First-principles data

Within LDA, hexagonal GaTe (P63/mmc) is found to have a volume of 29.3 Å³/atom. Experimentally, GaTe (C2/m) has a volume of 29.94 Å³/atom (diffraction).
Within LDA, the yttrium gallium aluminum phosphide YGa₂AlP₄ (Pm) is found to have a mean electron mass of 0.39 m_e.
CsCl-type PdAl was studied in PBE (remark: without LO-TO splitting), where its top optical phonon equals 224 cm-1.
Within PBEsol, In2GaAlO6 (P-6m2) (-2.25% biaxial strain in the (0001) plane) is found to have a volume of 10.9 Å³/atom.
Within SevenNet-0 (machine-learned potential), CuFeNi6 (Cmmm) is found to have an energy of formation of 0.00 eV/atom.
Within r2SCAN, the indium gallium aluminum nitride In₄GaAlN₆ (P3m1) is found to have a lowest optical phonon at the zone centre (negative if imaginary) of 51.90 cm⁻¹.
wurtzite MgO (P6₃mc) (ε_biax = +1% in the (112̄0) plane) was studied in LDA, where its mean electron mass equals 0.34 m_e.
Within PBEsol, ScInO₂Se (P2/m) (at 5 GPa) is found to have a lattice constant a of 4.145 Å, a lattice constant b of 3.350 Å, a lattice constant c of 6.002 Å, a density of 5.698 g/cm³, a mean distance to the nearest neighbour of 2.146 Å and a shortest distance from Sc to its first shell of neighbours of 1.976 Å.
NaNbSeS (P6̄m2) (ε_[0001] = -0.75%, uniaxial) was studied in LDA, where its mean transverse strain equals 0.159 %.
Within r2SCAN, the indium gallium aluminum nitride In₅GaAl₂N₈ (Cm) (ε_biax = -2.4% in the (001) plane) is found to have a mean electron mass of 0.14 m_e.
the cadmium gallium nitride Cd₃GaN (Pm3̄m) (lattice fixed to that of Zn₃GaN) was studied in PBEsol (remark: without LO-TO splitting), where its top optical phonon equals 673 cm-1.
HfSSe (P3m1) was studied in PBE+D3(BJ), where its elastic constant C33 equals 44.37 GPa and its elastic constant C44 equals 12.61 GPa.
SnGe₂Te₃ (P4/mmm) was studied in LAK, where its calculated band gap equals 0.00 eV.
ordered RuGe₀.₅Si₀.₅ (P2₁) (+1.5% uniaxial deformation along [010], cell otherwise fixed) was studied in PBE, where its mean distance to the nearest neighbour equals 2.431 Å, its shortest distance from Ru to its first shell of neighbours equals 2.416 Å and its longest distance from Ru to its first shell of neighbours equals 3.000 Å.
LaNaTi2O6 (P4/mmm) was studied in r2SCAN+D3(BJ), where its volume equals 11.6 Å³/atom.
EuCo₂Al₉ intermetallic (P6/mmm) (at 15 GPa) was studied in SCAN, where its net moment equals 0.59 μB/atom.